Simulation summary

Tersoff (force field) predicts that wurtzite BeO [P63mc] (+2.4% uniaxial strain along [1-100]) has a strain energy E$_{s}$ of 5.716 meV atom⁻¹ and a σ$_{uniaxial}$ (tensile > 0) of 10.25 GPa.
rVV10 gives HfZrTiTeS5 [P1] a ΔH$_{f}$ of -1.45 eV per atom.
rVV10 gives ZrTaSeTe3 [P3m1] (+1% biaxial strain in the (0001) plane) a wavenumber of the lowest-lying optical phonon at the Brillouin zone centre (negative if imaginary) of 23.84 1/cm.
PBEsol predicts that CaPdF$_{5}$ [C2/c, no. 15] has a wavenumber of the lowest-lying optical phonon at the Brillouin zone centre (negative if imaginary) of 28.48 1/cm.
HSE06 gives BaTiMnP$_{2}$O [Pmmm, no. 47] (remark: doubtful) an atomic volume of 18.7 Å^3/atom.
r2SCAN+SOC predicts that Ge$_{7}$Si$_{5}$C$_{2}$ [R3m, no. 160] has a ΔH$_{f}$ of 0.36 eV per atom.
PBEsol gives IrCuAl$_{2}$ [Cmme, no. 67] a ΔH$_{f}$ of -0.66 eV per atom.
PBEsol predicts that Na3InI2Cl4 [P-1] has a transverse sound velocity v$_{t}$ of the polycrystalline aggregate of 1.486 km/s and a θ$_{D}$ from the mean sound velocity of 161.3 K.
HSE06 predicts that TaNb$_{2}$MoP$_{4}$ [P3m1, no. 156] has a near-Fermi-level density of states (DOS, window half-width ≈ 0.2 eV) of 0.266 states/eV per atom.
LDA predicts that NbRh2Al3 [P4/mmm] has a near-Fermi-level density of states (DOS, window half-width ≈ 0.2 eV) of 0.376 states/eV per atom, a Hill shear modulus of 95.19 GPa, a Young's modulus E in the Hill approximation of 245.8 GPa, a single-crystal elastic constant C11 of 323.6 GPa, a single-crystal elastic constant C12 of 134.5 GPa and a single-crystal elastic constant C13 of 148.2 GPa.
r²SCAN predicts that MgRuO$_{4}$ [Pnc2, no. 30] (+0.8% equibiaxial strain in (001)) has an a of 5.070 angstrom, a length of lattice vector b of 4.531 angstrom, a unit-cell edge length c of 5.517 angstrom, a mass per unit volume of 4.962 g/cm3, an average nearest-neighbor distance ⟨d$_{NN}$⟩ of 1.884 angstrom and a min. Mg–1NN distance of 2.018 angstrom.
r2SCAN+D3(BJ) gives TlGa$_{3}$O$_{4}$Cl$_{4}$ [Fmm2, no. 42] a mean nearest-neighbour (NN) distance of gallium for a coordination number of 6 of 2.138 angstrom.
PBEsol predicts that Ti4AlN2S [P-6m2] (on the lattice of Ti4AlC2S) has a phonon contribution to the basal-plane electrical resistivity at 300 K of 26.78 micro-ohm cm, a phonon contribution to the c-axis resistivity at 300 K of 59.14 micro-ohm cm, an electron-phonon coupling constant λ of 0.432 and an electronic MFP λ$_{e}$ (T = 300 K) of 4.679 nm.
v2-sregTM gives Ag$_{2}$GeS$_{2}$Te [Cmc2$_{1}$, no. 36] a directionally averaged hole effective mass (harmonic mean) of 0.240 m_e.
r²SCAN gives Sn$_{2}$Si$_{2}$CGe$_{3}$ [Amm2, no. 38] a wavenumber of the lowest-lying optical phonon at the Brillouin zone centre (negative if imaginary) of 50.36 1/cm.
PET-OMat-S+D3(BJ) (machine-learned potential) gives K$_{2}$HfI$_{6}$ [R$\bar{3}$, no. 148] a single-crystal elastic constant C44 of 4.11 GPa and a Poisson's ratio from the Hill-averaged bulk and shear moduli of 0.379.
mBJ predicts that InGaAlAs3 [P3m1] has an electron effective mass of 0.10 m_e.
PBEsol gives SiGe [P$\bar{6}$m2, no. 187] (+2.4% [0001]/[11$\bar{2}$0] shear strain) (remark: without LO-TO splitting) a highest optical phonon frequency at Γ of 460 1/cm. As measured, Si0.5Ge0.5 (diamond-type random alloy, Fd-3m) has a highest zone-centre phonon of 490 cm⁻¹ (film, 300 K, Raman scattering).
LDA gives Cd$_{3}$Zn$_{4}$S$_{6}$Se [R3m, no. 160] (remark: doubtful: it includes the strain energy of another functional's geometry) a ΔH$_{f}$ of -0.75 eV per atom.
HSE06 gives La$_{3}$Bi$_{6}$SbAs$_{2}$ [C2/m, no. 12] (-1% equibiaxial strain in (010)) a computed band-gap energy of 0.00 eV.
DD-r2SCANH predicts that zinc-blende MgSe [F$\bar{4}$3m, no. 216] has a computed band-gap energy of 4.47 eV. Experiment gives it a band gap of 4.05 eV (zinc blende, 300 K).
rVV10 predicts that LiSr2AgO4 [P4/mmm] (-1.5% uniaxial strain along [001]) (remark: without LO-TO splitting) has a highest optical phonon frequency at Γ of 540 1/cm.
r2SCAN+rVV10 predicts that PdNiGe [P4/nmm, no. 129] (+0.5% uniaxial strain parallel to [110]) has an atomic volume of 13.4 Å^3/atom.
r²SCAN predicts that Hf$_{3}$TiIn [Imm2, no. 44] (+3% strain along the [100] axis, no transverse cell relaxation) has a computed band-gap energy of 0.00 eV.